r²SCAN predicts that La₃CuGeSe₇ in P6₃ has an a-axis lattice constant of 10.776 angstrom and a c of 6.197 angstrom. In the lab, La3CuGeSe7 (P63) shows a = 10.62 Å (hexagonal).
revPBE+D3 predicts that L12 FeNi₃ in Pm-3m has an a-axis lattice constant of 3.494 angstrom. Experiment gives FeNi3 (Pm-3m) a = 3.555 Å (L1_2).
revPBE+D3 predicts that B2 ScAl in Pm-3m has an a-axis lattice constant of 3.310 angstrom. Measurements on it find a = 3.45 Å (CsCl type, 298 K).
GGA-PBEsol gives corundum-type Mg₄Ta₂O₉ in P-3c1 an a-axis lattice constant of 5.164 angstrom and a c of 14.022 angstrom. Measurements on it find a = 5.165, c = 14.046 Å (diffraction).
r2SCAN+D3 predicts that YbB6 in Pm-3m has an a-axis lattice constant of 4.095 angstrom. Experimentally, YbB6 (Pm-3m) has a = 4.148 Å (polycrystal).
B3LYP gives B2 NiGa an a-axis lattice constant of 2.927 angstrom. In the lab, it shows a = 2.88 Å (CsCl type).
PBE0 gives USi₃ in Pm-3m an a-axis lattice constant of 4.016 angstrom. Measurements on it find a = 4.04 Å (AuCu3 type, given as U-U distance).
HSEsol gives tetragonal Mo₅Si₃ in I4/mcm an a-axis lattice constant of 9.558 angstrom and a c of 4.836 angstrom. In experiments on it, a = 9.62 Å (tI32).
DFT-LDA gives β-Na₂S₂ an a-axis lattice constant of 4.367 angstrom and a c of 9.859 angstrom. Experiment gives it a = 4.494, c = 10.228 Å (β, Li2O2 type, X-ray diffraction).
r2SCAN+U predicts that calcite-type VBO3 in R-3c has an a-axis lattice constant of 4.628 angstrom and a c of 14.550 angstrom. In the lab, it shows a = 4.573, c = 14.32 Å (diffraction).
PBE0 gives spinel ZnGa₂O₄ an a-axis lattice constant of 8.334 angstrom. Experiment gives ZnGa2O4 (Fd-3m) a = 8.37 Å (spinel).
BLYP gives alpha-CaSiN₂ an a-axis lattice constant of 5.229 angstrom, a cell parameter along the b axis of 10.397 angstrom and a c of 14.886 angstrom. In experiments on CaSiN2 (Pbca), a = 5.123, b = 10.207, c = 14.823 Å (150 K, X-ray diffraction, on the paper's own axes).
r²SCAN gives BaSn₂S₅ in Pccn an a-axis lattice constant of 6.703 angstrom and a c of 11.562 angstrom. Experiment gives BaSn2S5 (Pccn) a = 6.674, b = 10.607, c = 11.394 Å (293 K, diffraction, on the paper's own axes).
r²SCAN predicts that Y3Sc2Al3O12 in Ia-3d has an a-axis lattice constant of 12.336 angstrom. In the lab, Y3Sc2Al3O12 (Ia-3d) shows a = 12.271 Å (diffraction).
AM05 gives Co₂Al₅ in P6₃/mmc an a-axis lattice constant of 7.602 angstrom and a c of 7.519 angstrom. In the lab, Co2Al5 (P63/mmc) shows a = 7.672, c = 7.609 Å (Co2Al5 type, hP28).
r2SCANh predicts that t-Se has an a-axis lattice constant of 4.587 angstrom and a c of 4.938 angstrom. Experiment gives it a = 4.35, c = 4.96 Å (A8).
GGA-PBE predicts that alpha-ThSi2-type LaSi₂ has an a-axis lattice constant of 4.334 angstrom and a c of 13.910 angstrom. Measurements on LaSi2 (I41/amd) find a = 4.281, c = 13.75 Å (α-ThSi2 type).
DFT-LDA gives Zn4Si2O7(OH)2·H2O in Imm2 an a-axis lattice constant of 8.292 angstrom, a cell parameter along the b axis of 10.646 angstrom and a c of 4.964 angstrom. Measurements on it find a = 8.367, b = 10.73, c = 5.115 Å (diffraction, on the paper's own axes).
GGA-PBEsol predicts that HoIr in Pm-3m has an a-axis lattice constant of 3.360 angstrom. Experimentally, it has a = 3.383 Å (CsCl type).
SCAN gives HfAu in P4/nmm an a-axis lattice constant of 3.469 angstrom and a c of 6.229 angstrom. As measured, it has a = 3.46 Å (TiCu type (B11)).
rev-vdW-DF2 gives rock-salt LiI an a-axis lattice constant of 5.961 angstrom. In the lab, LiI (Fm-3m) shows a = 6 Å (rock salt, X-ray diffraction).
optB88-vdW predicts that Cr2GaC in P63/mmc has an a-axis lattice constant of 2.885 angstrom and a c of 12.461 angstrom. Experimentally, Cr2GaC (P63/mmc) has a = 2.884, c = 12.605 Å (powder XRD).
GGA-PBE gives Na2Be4(B2O5)(BO3)2 in P1 an a-axis lattice constant of 8.913 angstrom, a cell parameter along the b axis of 12.933 angstrom, a c of 15.389 angstrom, an angle between the b and c axes of 89.98 deg, a β of 89.97 deg and a unit-cell parameter γ of 69.78 deg.
revPBE predicts that CdI2-type MnI₂ (remark: it relaxed far from the starting structure) has an a-axis lattice constant of 4.220 angstrom and a c of 9.467 angstrom. Experiment gives it a = 4.16 Å.
vdW-DF-cx gives alpha-Al₂O₃ an a-axis lattice constant of 4.786 angstrom and a c of 13.041 angstrom. As measured, it has a = 4.758, c = 12.991 Å (α).
RPBE gives CeS in Fm-3m an a-axis lattice constant of 5.758 angstrom. In experiments on it, a = 5.78 Å (NaCl type).
r2SCAN+D3 predicts that σ-Ta₂Al has an a-axis lattice constant of 9.859 angstrom and a c of 5.164 angstrom. In the lab, it shows a = 9.828, c = 5.232 Å (Nb2Al type).
revTPSS predicts that Ru2MnGe in Fm-3m has an a-axis lattice constant of 5.934 angstrom. Experimentally, Ru2MnGe (Fm-3m) has a = 5.985 Å (L21, 298 K).
HSE06+D3 gives YbAgGe in P-62m an a-axis lattice constant of 6.928 angstrom and a c of 4.344 angstrom. Experimentally, YbAgGe (P-62m) has a = 7.052, c = 4.139 Å (diffraction).
vdW-DF-cx gives CuAlTe2 in I-42d an a-axis lattice constant of 6.029 angstrom and a c of 11.978 angstrom. Experiment gives it a = 5.976, c = 11.8 Å (chalcopyrite, 298 K).
optB88-vdW gives CoGa₂O₄ in Imma an a-axis lattice constant of 5.758 angstrom, a cell parameter along the b axis of 6.000 angstrom and a c of 8.484 angstrom.
optB86b-vdW predicts that Ca₄LaO(BO₃)₃ in Cm has an a-axis lattice constant of 8.134 angstrom, a cell parameter along the b axis of 16.058 angstrom, a c of 3.619 angstrom and a β of 101.33 deg. Experiment gives it a = 8.168, b = 16.081, c = 3.63 Å (X-ray diffraction, on the paper's own axes).